First-principles data

crystal, symmetry, system, functional, volume [Å3/atom], experiment
Bi₂O₃, Fdd2, -, PET-OMAD-S (machine-learned potential), 16.4, Bi2O3 (P-421c): volume = 16.91 Å³/atom (diffraction)
ordered MoS₁.₂₅Se₀.₂₅Te₀.₅, P3m1, under an applied pressure of 2 GPa, rev-vdW-DF2, 19.4, -